First-principles data

| crystal | symmetry | case | lab value | functional | remark | result |
|---|---|---|---|---|---|---|
| LuAgSe2 | P212121 | (001) surface, 20.1 Å film | - | DFT (r2SCAN) | - | ionization energy 6.08 eV |
| ordered Mg0.25Zn0.75O | Amm2, no. 38 | (0 1 0)-oriented surface, film thickness 11.7 Å | Mg0.25Zn0.75O (alloy, wurtzite, P63mc): band gap 3.8 eV (film, 300 K, optical absorption) | PBE+D3(BJ) | doubtful: the gap is so narrow that the bands may be crossed or inverted | calculated min. direct gap 0.095 eV |
| ScCo6InN2 | P4/mmm | neutral N vacancy, 40-atom cell, from the pure elements | - | DFT (PBEsol) | - | ΔE_f 0.98 eV |
| beta-MgCl2 | P-3m1 | sheet, 4 layers | - | MACE-MPA-0+D3(BJ) (machine-learned potential) | - | energy of cleavage 0.21 J/m^2 |
| wurtzite BP | P63mc, no. 186 | - | BP (cubic, F-43m): density 2.9 g/cm³ (298 K) | DFT (PBEsol) | - | unit cell dimension a 3.181 angstrom; unit-cell edge length c 5.277 angstrom; density ρ 3.001 g cm⁻³; mean NN distance 1.953 angstrom; minimum interatomic distance 1.953 angstrom |
| GaBNSb | R3m, no. 160 | - | - | DFT (LDA) | - | DOS within ~0.2 eV of E_F 0.130 states/eV per atom |
| Ga2AlP2As | Cm, no. 8 | (0 1 0)-oriented surface, film thickness 5.9 Å | - | DFT (PBEsol) | - | mean NN distance 2.357 angstrom; slab thickness between the outermost nuclei 4.478 angstrom; minimum interatomic distance 2.322 angstrom |
| ordered MoS0.5Te1.5 | P3m1, no. 156 | neutral tellurium monovacancy (site 2 of 3), 24-atom supercell, referenced to the pure elements | - | r2SCAN+rVV10 | doubtful: it includes the strain energy of another functional's geometry | ΔE_f 2.86 eV |
| Ca3As2O8 | R-3m, no. 166 | - | - | DFT (r2SCAN) | - | m_e* 0.45 mₑ |
| TaPbSe2 | P-6m2, no. 187 | (11-20)-oriented surface, film thickness 8.5 Å | - | DFT (PBEsol) | - | electron work function 4.16 eV |
| Ta2VW3 | Cmmm | (010) surface, 4.5 Å film | - | DFT (PBEsol) | - | mean NN distance 2.622 angstrom; slab thickness between the outermost nuclei 2.267 angstrom; minimum interatomic distance 2.513 angstrom |
| low cristobalite (SiO2) | - | (0 0 1)-oriented surface, film thickness 10.6 Å | SiO2 (amorphous): electron affinity 0.9 eV (300 K, approximate) | PBE+D3(BJ) | - | electron affinity χ 4.16 eV |
| CsGaS2-mC16 | - | - | - | r2SCAN0 | - | calculated electronic band gap 5.34 eV |
| Rh3Al | P63/mmc | Ga substituting for Al, 1 in 6 | - | DFT (PBEsol) | - | DOS within ~0.4 eV of E_F 0.990 states/eV per atom |
| Ni2Cu5 | C2/m, no. 12 | (1 0 0)-oriented surface, film thickness 7.9 Å | - | AM05 | doubtful | DOS within ~0.2 eV of E_F 0.730 states/eV per atom |
| Ce | Fm-3m | neutral Ce vacancy, 27-atom cell, from the pure elements | - | PET-OMat-S (machine-learned potential) | - | ΔE_f 1.61 eV |
| Sc2FeCoO6 | R3, no. 146 | - | - | hybrid DFT (HSE06) | - | largest single-site spin moment (m_max) 4.000 μB |
| Cs5Ca2As3 | I4/mmm, no. 139 | - | - | PET-MAD-S 1.6+D3(BJ) (machine-learned potential) | - | formation energy from the elements -0.74 eV per atom |
| Cs2Se3 | Cmc21, no. 36 | (1 0 0)-oriented surface, film thickness 4.1 Å | - | DFT (PBE) | - | electron affinity χ 3.03 eV |
| NbWS4 | P-6m2 | - | - | GFN1-xTB (tight binding) | - | DOS within ~0.4 eV of E_F 0.509 states/eV per atom |
| K2PtSi2 | P-3m1, no. 164 | (11-20)-oriented surface, film thickness 5.7 Å | - | DFT (PBEsol) | - | ionization energy 2.86 eV |
| ordered Sn0.25Ge0.25Si0.5O2 | Pmmm, no. 47 | - | - | DFT (LDA) | - | m_e* 0.31 mₑ |
| Li2HfF6 | P-31m, no. 162 | (10-10)-oriented surface, film thickness 8.6 Å | - | PET-MAD-S 1.6 (machine-learned potential) | - | surface energy per unit area 0.38 J/m^2 |
| SnMoS4 | P-6m2, no. 187 | neutral molybdenum monovacancy, supercell size: 24 atoms | - | DFT (LDA) | - | largest single-site spin moment (m_max) 0.000 μB |
| TiTaSi4 | F222, no. 22 | neutral titanium monovacancy, 36-atom supercell, referenced to the pure elements | - | SevenNet-l3i5 (machine-learned potential) | - | ΔE_f 3.32 eV |
| tetragonal perovskite BaTiO3 | - | - | a = 3.99, c = 4.04 Å (tetragonal perovskite), density 5.9 g/cm³ (single crystal, given as specific gravity) | DFT (PBEsol) | - | unit cell dimension a 3.968 angstrom; unit-cell edge length c 4.070 angstrom; density ρ 6.045 g cm⁻³; mean NN distance 2.089 angstrom; average distance from Ba to its 12 nearest neighbors 2.831 angstrom |
| Cs4HfZrI8Br4 | C2/m | - | - | DFT (PBEsol) | - | average volume per atom 40.4 Å³ per atom |
| Al4NiAg3 | R-3m | - | - | DFT (PBE) | - | compression modulus 103 GPa |
| ordered Ge0.5Si0.5O2 | P21, no. 4 | (0 0 1)-oriented surface, film thickness 14.3 Å | - | DFT (PBE) | - | electron affinity χ 5.48 eV |
| TiHfCN | P4mm, no. 99 | - | TiHfCN (alloy, Fm-3m): Poisson's ratio 0.21 (sound velocity) | DFT (PBEsol) | - | C33 558.8 GPa; C44 179.8 GPa; Poisson's ratio (Voigt–Reuss–Hill average) 0.203 |
| RuFe2Pd | P4/mmm | (110) surface, 6.3 Å film | - | DFT (PBEsol) | not the ground state | surface energy per unit area 2.20 J/m^2 |
| 2H-TaS2 | - | substitutional bromine impurity at the sulfur site, 1 of 16 replaced | - | PBE+D3(BJ) | - | energy of substitution -0.23 eV |